With DFT-LDA, we obtain for rhombohedral Sc2InO [R-3m, no. 166] a density of states within about 0.2 eV of the Fermi energy of 0.312 states/eV per atom and a ⟨v_F⟩ of 5.140 10⁵ m/s.
Calculations on tetragonal ordered In0.25Ga0.25Al0.5N [I-4, no. 82] (biaxially strained by +3% in the (001) plane, cell otherwise fixed) with r²SCAN (remark: without LO-TO splitting) yield a top zone-centre optical mode of 665 cm^-1.
When NaCuSe (P4/nmm) is measured, the volume is 19.11 Å³/atom (diffraction). With SevenNet-l3i5 (machine-learned potential), we obtain for NaCuSe [P-6m2] a cell volume per atom of 21.0 A^3/atom.
With DFT-LDA, we obtain for cubic Cs2NaGaH6 [Fm-3m, no. 225] (using the Cs2NaInH6 cell parameters) (remark: without LO-TO splitting) a top zone-centre optical mode of 1331 cm^-1.
Calculations on orthorhombic NbZr3Ga2 [Fmm2, no. 42] with GGA-PBEsol (remark: doubtful: the average over energy may be far from the value at the Fermi level itself, and can even change the other way) yield a density of states within about 0.2 eV of the Fermi energy of 0.745 states/eV per atom.
With SOGGA, we obtain for tetragonal Ba2CuAgN [P4/mmm, no. 123] a cell volume per atom of 23.5 A^3/atom.
Calculations on orthorhombic HfTa2AlC4 [Pmmm, no. 47] with LAK yield a calculated bandgap energy of 0.00 eV.
Calculations on cubic Ca2AuPd [Fm-3m, no. 225] with GGA-PBEsol (remark: without LO-TO splitting) yield a top zone-centre optical mode of 215 cm^-1.
Calculations on tetragonal CuHg2GaS4 [I-4, no. 82] with PET-OMat-S (machine-learned potential) (remark: without LO-TO splitting) yield a top zone-centre optical mode of 316 cm^-1.
With rVV10, we obtain for rhombohedral ordered Ta0.25Nb0.75Se2 [R-3m, no. 166] a cell volume per atom of 23.2 A^3/atom.
With DFT-LDA, we obtain for B2PAs [P-4m2] (at 8 GPa) a cell volume per atom of 11.7 A^3/atom.
In the lab, unstrained SrAg2SiS4 (tetragonal, I-42m) shows a band gap of 2.08 eV. Calculations on orthorhombic SrAg2SiS4 [I222, no. 23] (using the BaAg2SiS4 cell parameters) with SCAN0 yield a calculated bandgap energy of 2.79 eV.